Mg2SnO4 in #55, (010) face, 14.7 Å slab by PBE0@PBE => electron affinity 2.98 eV
Au3CuNi2Sn2 in #38 by GGA-PBEsol => density of states within about 0.4 eV of the Fermi level 0.496 states/eV per atom
GeCrTe3 in #148 by LDA+U => net magnetic moment 0.60 μB per atom [experiment: net moment 0.6 μB/atom (roughly, at 2 K, by SQUID magnetometry, on a single crystal)]
InAs in #156, As-site N, on 1 of 18 sublattice sites by PBE+D3 (remark: doubtful: it includes the strain energy of another functional's geometry) => substitution energy 1.20 eV
TiVSi4 in #38 by PET-OMat-S (machine-learned potential) => shear modulus (Hill average) 83.74 GPa, Young's modulus (Hill average) 209.9 GPa
In2GaAs3 in #119, (100) face, 6.3 Å slab by GGA-PBE => calculated band gap 0.26 eV
InGa2N3 in #146 by GGA-PBE => lattice constant a 5.787 Å, lattice constant c 16.31 Å
HfZr3C3N in #160 by r²SCAN => density of states within about 0.4 eV of the Fermi level 0.150 states/eV per atom
inverse Heusler Fe2NiSi by GGA-PBEsol => density of states within about 0.2 eV of the Fermi level 0.991 states/eV per atom, mean Fermi velocity 2.773 10⁵ m/s, spin polarisation near the Fermi level -50.23 %, largest spin moment on one atom 2.472 μB
Ag4Pb2HfSnSe8 in #5 by r²SCAN (remark: doubtful: it includes the strain energy of another functional's geometry) => energy of mixing from Ag2PbSnSe4 and Ag2PbHfSe4 in the I-4 structure -1.399 meV/atom
MgSiO3, (100)-oriented slab, around 12 Å in thickness, indices relative to the ordered structure's axes, outermost O exchanged for S by GGA-PBE => ionization potential 5.86 eV
CoNiGe2 in #26, (010) face, 11.9 Å slab by rev-vdW-DF2 => density of states within about 0.2 eV of the Fermi level 0.400 states/eV per atom
hexagonal La2O3 in P-3m1, F substituting for O (4-fold site), 1 in 18 by SevenNet-l3i5 (machine-learned potential) => substitution energy -0.21 eV
ordered MoS1.5Te0.5 in #11, 2D sheet, 1-layer by vdW-DF-cx (remark: doubtful) => electron affinity 3.66 eV
Ni, neutral H interstitial defect, periodic cell with 27 atoms by LDA => density of states within about 0.4 eV of the Fermi level 1.453 states/eV per atom, spin polarisation near the Fermi level -61.47 %, net spin moment of the cell 15.61 μB, largest spin moment on one atom 0.612 μB
V3B4 in #71 by GGA-PBEsol => formation energy -0.86 eV per atom [experiment: formation enthalpy -486.6 kJ/mol (298 K)]
LaCI, 2D sheet by GGA-PBEsol => lattice constant a 4.102 Å, lattice constant b 7.550 Å, height between the outermost atoms 7.280 Å
6H-SiC in #186, neutral antisite Si on the C sublattice (site 2 of 3), periodic cell with 48 atoms by GGA-PBEsol => mean outward shift of the defect site's first shell of neighbours 0.229 Å, largest shift of a host atom 0.316 Å
AlN, (0001)-oriented slab, about 15 Å thick, with scandium in place of the outermost aluminum by GGA-PBEsol => calculated smallest direct gap 2.552 eV
YBCO (YBa2Cu3O7), In substituting for Cu (5-fold site), 16.7% In by r²SCAN => lattice constant a 3.855 Å, lattice constant b 3.940 Å, lattice constant c 11.76 Å, mean distance from the doped site to its 5 nearest neighbours 2.080 Å, change in volume per atom 3.912 %
ordered In0.5Ga0.5AlO3 in #146, neutral O monovacancy (3-fold site), periodic cell with 40 atoms by GGA-PBEsol => mean outward shift of the defect site's first shell of neighbours -0.050 Å, largest shift of a host atom 0.379 Å
ordered In0.75Ga0.25Se0.75S0.25 in #156, neutral S monovacancy, 32-atom cell, μi = μi(pure element) by PET-OMat-S+D3(BJ) (machine-learned potential) => formation energy 2.92 eV
HfZrSe2Te2 in P2/m, sheet, 1 layer by PBE+D3(BJ) => cleavage energy 0.48 J/m²
In3AsSb2 in #119, (100) face, 4.5 Å slab by WC => calculated band gap 0.86 eV
MgIn3 in I4/mmm, Zn substituting for In (site 1 of 2), 1 in 27 by GGA-PBE => lattice constant a 4.579 Å, lattice constant c 9.580 Å, mean distance from the doped site to its 12 nearest neighbours 3.210 Å, change in volume per atom -1.203 %
Cd2AsBr in #156, (11-20) face, 6.7 Å slab by PBEsol+D3(BJ) (remark: doubtful: it includes the strain energy of another functional's geometry) => surface energy 0.38 J/m²
marcasite-type CuSe2, (100) face, 7.5 Å slab by r2SCAN+rVV10 (remark: doubtful: it includes the strain energy of another functional's geometry) => surface energy 0.67 J/m²
CdGa2Se4 in P-42m by GGA-PBEsol => highest zone-centre vibration of the computed cell 265.4 cm⁻¹
LaNiSi in #109, neutral Ni monovacancy, periodic cell with 30 atoms by GGA-PBE => mean outward shift of the defect site's first shell of neighbours 0.160 Å, largest shift of a host atom 0.161 Å
LaAsTe in #62, (010) face, 8.3 Å slab by PBEsol+D3 (remark: doubtful: it includes the strain energy of another functional's geometry) => surface energy 1.17 J/m²
TiPtSTe3 in #6 by PBE+D3(BJ) => volume 23.3 Å³ per atom
Sb2Ga2YN5 in #119 by r2SCAN+SOC => density of states within about 0.4 eV of the Fermi level 0.284 states/eV per atom